Q: What does HSE06@PBE give for Al2PSb (R3m)?
A: The calculated direct band gap is 1.044 eV.

Task: estimate the HSE06 result for Zr3HfO8 (#8).
Answer: calculated direct band gap 6.449 eV

Q: What does SCAN give for BaSrTi2O6 (Fm-3m)?
A: The calculated direct band gap is 2.179 eV.
Experiment gives BaSrTi2O6 (alloy, Pm-3m) a smallest direct gap of 3.96 eV (film, optical transmittance).

Task: estimate the PBEsol result for GaInN2 (#156).
Answer: calculated direct band gap 0.303 eV
In experiments on In0.5Ga0.5N (alloy, wurtzite, P63mc), the band gap is 1.75 eV (film, 295 K, optical absorption).

Task: estimate the mBJ result for Ge3Hf3N8 (Pm).
Answer: calculated direct band gap 2.374 eV

Task: estimate the GW (G₀W₀@PBE) result for Na3Cl2Br (#187) (under biaxial strain of -1.5% in the (0001) plane).
Answer: calculated direct band gap 6.443 eV

Q: What does PBE give for AlAuO2 (#194) (lattice parameters set to AuGaO2 values)?
A: The calculated direct band gap is 2.022 eV.

Task: estimate the AM05 result for ZrGeO4 (Pmn21) (+3% biaxial strain in the (100) plane, other dimensions held).
Answer: calculated direct band gap 1.326 eV